First-principles data

Formula  Space group  System  experiment  Theory  Result
AlRbTe₂  I-4m2  -  -  r²SCAN+rVV10  crystal density 4.47 g cm⁻³; cohesive energy 3.29 eV atom⁻¹
SnF2  Aem2  -  SnF2 (C2/c): formation enthalpy -648.5 kJ/mol (298.15 K); SnF2 (P212121): volume 18.11 Å³/atom (diffraction)  a learned potential, on a structure that the potential relaxed and DFT didn't  MLIP-relaxed volume (no DFT relaxation) 17.60 A^3/atom; energy of formation ΔE_f from a machine-learned interatomic potential at the geometry optimized with that potential rather than DFT -2.313 eV atom⁻¹; ΔE_MLIP vs. competing phases (MLIP-relaxed, not DFT-relaxed) 55 meV per atom
Li2PtH2  Immm  -  -  r²SCAN  ρ(300 K) 5.0 μΩ cm
ZrSeS  P-3m1  -  -  r²SCAN+rVV10  crystal density 4.62 g cm⁻³; energy above the convex hull of competing phases 0 meV per atom; cohesive energy 5.60 eV atom⁻¹
ScSI  Pmmn  -  -  r²SCAN  electronic dielectric permittivity ε_el (r2SCAN meta-GGA) 5.83
Sc5N4S  R-3m  -  -  r²SCAN  atomic volume 12.5 A^3/atom
SnCu₈  I4/mmm  -  -  r²SCAN  net magnetization 0.00 μB per atom
Pd₃K₂Cs₄C₆  P31m  -  -  r²SCAN  calculated E_gap 1.82 eV
Ga₅CoLu  P4/mmm  -  -  r²SCAN  width of the spectral range with hyperbolic behavior 0.00 eV; C* (CIE L*C*h) 8; L* 78; a* value 1; yellowness (b*) -8; smallest principal value of ħω_p 3.76 eV
ZnTc₂Zr₃  P-3m1  wavelength: 633, thickness: 10  -  PBE  C* (CIE L*C*h) 1; planar-surface α_s 40 %; visible light transmittance of a film 10 nm thick 14 %; width of the spectral range with hyperbolic behavior 0.00 eV; reflectivity difference ΔR between polarisations at λ = 633 nm 0 points; ⟨σ_abs⟩/V over the 400–700 nm band for a small sphere in H₂O 8.6 μm² per μm³
SnLi₂GeF₆  R3m  -  -  r²SCAN  atomic volume 13.5 A^3/atom
strontium pernitride  I4/mmm  -  -  isotropic Eliashberg theory in PBEsol  superconducting critical temperature T_c from the isotropic Eliashberg equations 0.0 K